HSE06@PBE gives the magnesium indium aluminum oxide MgInAlO₄ [Imma, #74] (+1% uniaxial strain along [001]) a calculated smallest direct gap of 4.286 eV. RPBE predicts that K₂SbNbO₆ [Pmm2, #25] (-1% biaxial strain in the (100) plane) has a calculated smallest direct gap of 1.601 eV. TPSS predicts that Al₃P₂As [P3m1, #156] (-1% uniaxial strain along [0001]) has a calculated smallest direct gap of 1.978 eV. LDA gives ScPbPBr₂ [P-6m2, #187] (at 1.5 GPa) a calculated smallest direct gap of 0.967 eV. Experimentally, RuGe (B20 cubic, P213) at ambient pressure has a band gap of 0.15 eV (ceramic, electrical resistivity). PBE predicts that FeSi-type RuGe (at 6 GPa) (remark: doubtful: the gap is so narrow that the bands may be crossed or inverted) has a calculated smallest direct gap of 0.251 eV. PBE gives the strontium aluminum zirconium oxide SrAl₂ZrO₆ [P4/mmm, #123] (at 6 GPa) a calculated smallest direct gap of 2.388 eV. HSE06@PBE gives Y3AlO6 [R3] a calculated smallest direct gap of 6.481 eV. As measured, Ga2AlN3 (alloy, P63mc) has a band gap of 4.09 eV (film, photoluminescence peak). HSE06@PBE gives the gallium aluminum nitride Ga₂AlN₃ [Cm, #8] (+1.5% uniaxial strain along [100]) a calculated smallest direct gap of 3.775 eV. In experiments on MgO (Fm-3m), the band gap is 7.8 eV (rock-salt, approximate). GW (G0W0@LDA) gives the magnesium oxide MgO [Fm-3m, #225] a calculated smallest direct gap of 7.652 eV. In experiments on BP (F-43m), the smallest direct gap is 4.25 eV (film, photo- and electroreflectance). HSEsol predicts that zincblende BP [F-43m, #216] has a calculated smallest direct gap of 4.351 eV. HSE06 gives ordered Hf₀.₅Ti₀.₅I₄ [P2, #3] (+1% uniaxial strain along [100]) a calculated smallest direct gap of 1.999 eV. Experimentally, InSe (P63/mmc) has a band gap of 1.34 eV (as the energy of the lowest free exciton, at 17 K, by optical absorption, on a single crystal). PBEsol+D3(BJ) gives beta-InSe [P6₃/mmc, #194] (+1.5% biaxial strain in the (0001) plane) (remark: doubtful: the gap is so narrow that the bands may be crossed or inverted) a calculated smallest direct gap of 0.106 eV.